We ran hybrid DFT (HSE06) on orthorhombic Ag5PO4F2 (space group Amm2) (under uniaxial strain of +1.5% in the [100] direction) and found that its calculated Eg is 1.60 eV.
When trigonal Bi2ThLi2 (space group P-3m1) is calculated with DD-r2SCANH, the calculated Eg is 0.97 eV.
When SnGeSSe (space group P21/m) (-2% biaxial strain in the (001) plane) is calculated with optB88-vdW, the calculated Eg is 0.44 eV.
We ran DFT (PBEsol) on tetragonal Ge3C2 (space group I-4m2) (keeping the Si3C2 lattice) and found that its calculated Eg is 0.00 eV.
When CuAl2-type Ta2Ni (space group I4/mcm) is calculated with DFT (r2SCAN), the calculated Eg is 0.00 eV. In the lab, Ta2Ni (I4/mcm) shows a band gap of 0 eV (C16, a metal, no gap).
When tetragonal SnAg2MgSe4 (space group I-42m) ((110) in-plane biaxial strain of -0.75%) is calculated with hybrid DFT (HSE06), the calculated Eg is 1.07 eV.
When rhombohedral Al7Pd2Y3 (space group R-3m) is calculated with BLYP, the calculated Eg is 0.00 eV.
When cubic AlSc3 (space group Pm-3m) is calculated with SCAN, the calculated Eg is 0.00 eV.
When tetragonal AlCuTi4 (space group P4/mmm) ((110) in-plane biaxial strain of +1.5%) is calculated with DFT (LDA), the calculated Eg is 0.00 eV.
When Ir3Co4 (space group R3m) (+2% uniaxial strain along [1-100]) is calculated with HSEsol, the calculated Eg is 0.00 eV.
When monoclinic TeSe3O8 (space group Pm) (under uniaxial strain of +2% in the [010] direction) is calculated with vdW-DF3-opt2, the calculated Eg is 3.28 eV.
When orthorhombic WTeO6 (space group Cmmm) ((100) in-plane biaxial strain of +0.8%) is calculated with PBE0@PBE, the calculated Eg is 3.42 eV.
We ran r2SCAN+SOC on cubic Fe2Nb (space group Fd-3m) and found that its calculated Eg is 0.00 eV.
We ran r2SCAN+SOC on hexagonal Pt2B (space group P6_3/mmc) and found that its calculated Eg is 0.00 eV.
We ran B1WC on orthorhombic Au2SiSe3 (space group Cmc2_1) and found that its calculated Eg is 2.15 eV.
When trigonal Mo2SnSe8 (space group P-3m1) is calculated with HSE06+D3(BJ), the calculated Eg is 0.00 eV.
When trigonal Sn3Ge2Si7 (space group P3m1) ((11-20) in-plane biaxial strain of -2%) is calculated with DFT (r2SCAN) (remark: doubtful: the gap is so narrow that the bands may be crossed or inverted), the calculated Eg is 0.06 eV.
We ran GW (G0W0@PBEsol) on tetragonal CaIn2F4 (space group I4/mmm) and found that its calculated Eg is 2.39 eV.
When orthorhombic In8Au2CaSr (space group Pmm2) is calculated with DFT (PBEsol), the calculated Eg is 0.00 eV.
We ran DFT (PBEsol) on hexagonal SrKCO3F (space group P-6m2) ((0001) in-plane biaxial strain of -2%) and found that its calculated Eg is 4.21 eV. Measurements on unstrained SrKCO3F (P-6m2) find an optical gap of 6.36 eV (single crystal, UV transmission cut-off wavelength).
When hexagonal NbWCd2N4 (space group P-6m2) (at a pressure of 7.5 GPa) is calculated with WC, the calculated Eg is 0.00 eV.
When rhombohedral Al3In4NAs6 (space group R3m) ((0001) in-plane biaxial strain of +1.5%) is calculated with hybrid DFT (HSE06), the calculated Eg is 0.00 eV.
When rhombohedral MoNbS2Se2 (space group R3m) (at a pressure of 3 GPa) is calculated with hybrid DFT (HSE06), the calculated Eg is 0.00 eV.
We ran OFR2 on trigonal Sc2C (space group P-3m1) (biaxially strained by -2.25% in the (0001) plane, cell otherwise fixed) and found that its calculated Eg is 0.00 eV.